First-principles data

* B2 RuTi (space group Pm-3m), -4.5% uniaxial strain along [111]: HSE06 hybrid DFT volume 14.0 Å³/atom; vs expt.: unstrained RuTi (Pm-3m): volume 14.42 Å³/atom (diffraction)
* Zr2TiC3 (space group I4/mmm): DFT (PBEsol) (remark: doubtful) Drude plasma energy (along c) 2.970 eV
* Al3GaPAs3 (space group Cm): HSE06 hybrid DFT formation energy -0.60 eV/atom
* Ra2Be4AsP3 (space group Amm2): DFT-LDA formation energy -0.68 eV/atom
* Ga3Cu2Sr (space group P6/mmm), on the lattice of SrPd2Ga3: r2SCAN+rVV10 computed band gap 0.00 eV
* Zr3La6O2 (space group I4/mmm): DFT (PBEsol) density of states within about 0.4 eV of the Fermi level 1.230 states/eV per atom
* Ir2LaGeSi (space group I4mm): DFT (PBEsol) phonon-limited resistivity at 300 K 22.1 μΩ cm
* gamma-InSe (space group R3m), +3% uniaxial strain along [1-100], other dimensions held: B3LYP computed smallest direct gap 1.074 eV; vs expt.: unstrained InSe (rhombohedral, R3m): smallest direct gap 1.35 eV
* SiGeO4 (space group C2/c): DFT-LDA (remark: doubtful: it includes the strain energy of another functional's geometry) energy of mixing from SiO2 and GeO2 in the C2/c structure 16.74 meV/atom
* Lu3Sb2S (space group P-3m1): DFT (PBEsol) phonon-limited resistivity at 300 K 34.0 μΩ cm
* Cu3AgRu2 (space group Amm2): PET-OMat-S (machine-learned potential) (remark: without LO-TO splitting) highest zone-center phonon frequency 223 cm-1
* Ga3AlN3P (space group Cm): r2SCAN meta-GGA highest zone-centre vibration of the computed cell 606.3 cm⁻¹, energy of mixing from Ga4N3P and Al4N3P in the Cm structure -4.174 meV/atom